GGA-PBEsol predicts that Cu3In (Pm-3m) (on the lattice of Cu3Ge) has a bulk elastic modulus of 219 GPa. PET-OMat-S+D3(BJ) (machine-learned potential) gives BaCaZr2O6 (P4/mmm) (on the lattice of BaSrZr2O6) a bulk elastic modulus of 148 GPa. PET-MAD-S 1.6 (machine-learned potential) gives Ir2Au2Ga3Al3 (Pm) a bulk elastic modulus of 134 GPa. PET-OMat-S (machine-learned potential) predicts that epsilon-TiH2 (I4/mmm) has a bulk elastic modulus of 130 GPa. In experiments on it, the bulk modulus is 146 GPa (powder, synchrotron X-ray diffraction in a diamond anvil cell to 34 GPa). PET-OMat-S (machine-learned potential) gives Ni3Cu3Sn2 (Pmm2) a bulk elastic modulus of 137 GPa. SevenNet-l3i5 (machine-learned potential) gives Fe3CoNi8 (Pmmm) a bulk elastic modulus of 196 GPa. rigid-ion Morse (force field) predicts that Sr2SnTiO6 (P4/mmm) has a bulk elastic modulus of 162 GPa. MACE-MPA-0 (machine-learned potential) gives HfSiC2 (P63mc) (remark: doubtful: it relaxed to a cell whose proportions differ from the given one's by over 8%) a bulk elastic modulus of 154 GPa. LDA predicts that Ca3NP (Pm-3m) has a bulk elastic modulus of 74 GPa. LDA gives HfAg3 (Pm-3m) a bulk elastic modulus of 137 GPa. r²SCAN predicts that Al4Sb3P (P-43m) has a bulk elastic modulus of 63 GPa. vdW-DF-cx predicts that InGaBi2 (R-3m) has a bulk elastic modulus of 51 GPa.